DFT results

Crystal, Symmetry, System, Functional, Remark, Result, expt.
Ba3AlO4F, "I4/mcm, tetragonal", -, HSE06, -, calculated minimum direct band gap 5.520 eV, -
BeCu2GeS4, "I-4, tetragonal", -1.5% biaxial strain in the (001) plane, HSE12s, -, calculated minimum direct band gap 2.812 eV; median photon energy of the optical transitions 7.109 eV, -
Cu4Zn2SiGeS8, C2, "+3% uniaxial strain along [010], other dimensions held", PBEsol+D3(BJ), -, calculated minimum direct band gap 0.791 eV, -
LiLa2TaO6, "P2_1/c, monoclinic", -, DD-RSH-CAM, -, calculated minimum direct band gap 6.973 eV, -
calcium squarate, "I4_1/amd, tetragonal", -, LAK, -, calculated minimum direct band gap 4.470 eV, -
silver niobate, "R-3, rhombohedral", -, HSE06, -, calculated minimum direct band gap 3.963 eV, "AgNbO3 (Pbcm): band gap = 2.8 eV (polycrystal, UV-vis absorption)"
KLaZrTiO6, "F-43m, cubic", -, QSGW, -, calculated minimum direct band gap 4.769 eV, -
Ga6N2P3As, "P3m1, trigonal", -, MN15, -, calculated minimum direct band gap 1.296 eV, -
Na2ZnSnTe4, "I-4, tetragonal", -, B3LYP, -, calculated minimum direct band gap 2.299 eV, -
Ba2CdF6, "I4/mmm, tetragonal", on the lattice of Ba2CoF6, HSE06, -, calculated minimum direct band gap 7.458 eV, -
Ge2Sb4SeTe7, "Pm, monoclinic", +1.12% shear strain between [010] and [001], evGW@r2SCAN, doubtful, calculated minimum direct band gap 0.417 eV, -
Ti3WN6, "Cmc2_1, orthorhombic", on the lattice of Zr3WN6, HSE06, -, calculated minimum direct band gap 2.165 eV, -
YTaN2O, Ima2, -, HLE17, -, calculated minimum direct band gap 1.552 eV, "YTaN2O (alloy, Pnma): band gap = 2.1 eV (diffuse reflectance)"
chlorotrifluoromethane, "Cmc2_1, orthorhombic", at 1 GPa, HSE12, -, calculated minimum direct band gap 9.275 eV, -
Cs2PbCl4, "C2/m, monoclinic", -, r²SCAN, -, calculated minimum direct band gap 3.902 eV, -
In2B2PAs3, "Cm, monoclinic", -, r2SCAN+rVV10, doubtful: the gap is so narrow that the bands may be crossed or inverted, calculated minimum direct band gap 0.030 eV, -